First-principles data

NaLi$_{2}$VO$_{4}$ (I$\bar{4}$2m, No. 121) by LMBJ -> calculated band gap 5.12 eV
ZrSi$_{2}$ (P2$_{1}$/m, No. 11) by r2SCAN -> volume 16.8 Å³/atom [experiment: ZrSi2 (Cmcm): volume = 16.79 Å³/atom (diffraction)]
Pb$_{3}$S$_{2}$Br$_{2}$ (C2/m, No. 12) by r2SCAN -> electron effective mass 0.34 m_e
TiAg (Pmma, No. 51) by PET-OMat-S (machine-learned potential) -> formation energy 0.07 eV/atom [experiment: TiAg (P4/nmm): formation enthalpy = -3.199 kJ/mol (powder, direct synthesis calorimetry)]
Ga2Al2As3Sb (Cmm2), +1% uniaxial strain along [010] by PBEsol -> lowest optical phonon at the zone centre (negative if imaginary) 63.97 cm⁻¹
BiAlO$_{3}$ (P4mm, No. 99) by r2SCAN -> lattice constant a 3.624 Å, lattice constant c 4.497 Å, density 7.984 g/cm³, mean distance to the nearest neighbour 1.925 Å, mean distance from Bi to its 4 nearest neighbours 2.322 Å [experiment: BiAlO3 (perovskite, R3c): density = 8.201 g/cm³ (from unit-cell volume)]
Rb$_{5}$AuO$_{2}$Te (P4/mmm, No. 123) by mBEEF -> formation energy -1.21 eV/atom
MgAgGaSe$_{3}$ (Cm, No. 8) by r2SCAN+D3(BJ) -> volume 25.0 Å³/atom
ZrCuIn (P63mc) by r2SCAN -> volume 19.0 Å³/atom
Mg$_{2}$BiN (R$\bar{3}$m, No. 166) by r2SCAN (remark: without LO-TO splitting) -> highest zone-center phonon 457 cm-1
Ni$_{5}$In (C2/m, No. 12) by PET-OMat-S (machine-learned potential) -> shear modulus (Hill average) 61.44 GPa, Young's modulus (Hill average) 164.3 GPa, Poisson's ratio (Hill average) 0.337, longitudinal speed of sound in a polycrystal 5.205 km/s, transverse speed of sound in a polycrystal 2.580 km/s, elastic Debye temperature 374.1 K
Ba$_{2}$Cu$_{3}$AgO$_{4}$ (C2/m, No. 12), uniaxially strained by +2% along [010] by HSE06 -> calculated smallest direct gap 2.764 eV
BaSiF6 (Fm-3m), +4.5% biaxial strain in the (001) plane, other dimensions held by HISS -> calculated smallest direct gap 9.653 eV
In$_{2}$PtAg (P4/mmm, No. 123) by LDA (VWN) -> density of states within about 0.2 eV of the Fermi level 0.292 states/eV per atom
LuBiO2I2 (P4mm) by DD-r2SCANH -> calculated smallest direct gap 3.769 eV
HfTiTe4 (I-4m2) by r2SCAN -> volume 30.6 Å³/atom
FeGa3 (P42/mnm) by HSE06 -> calculated band gap 0.92 eV
CuCdAlSe$_{3}$ (Cm, No. 8) by DD-r2SCANH+SOC -> calculated smallest direct gap 1.533 eV
RbIrTe$_{2}$ (P$\bar{3}$m1, No. 164) by r2SCANh -> volume 29.4 Å³/atom
ordered InP$_{0.2}$As$_{0.2}$Sb$_{0.6}$ (Imm2, No. 44), external pressure of 1 GPa by OFR2 -> volume 30.6 Å³/atom
ZrPd$_{5}$As (P4/mmm, No. 123) by OFR2 -> formation energy -0.65 eV/atom
KZrF$_{5}$ (Immm, No. 71), under biaxial strain of -1% in the (001) plane by SG4 -> energy relative to the unstrained cell 1.947 meV/atom, mean in-plane stress, positive in tension -1.058 GPa
ordered Al$_{0.5}$In$_{0.5}$P$_{0.25}$As$_{0.25}$Sb$_{0.5}$ (Cm, No. 8), uniaxially strained by -0.5% along [100] by MACE-MPA-0 (machine-learned potential) (remark: without LO-TO splitting) -> highest zone-center phonon 337 cm-1
Ba$_{2}$TaO$_{4}$ (I4/mmm, No. 139) by BLYP -> formation energy -2.95 eV/atom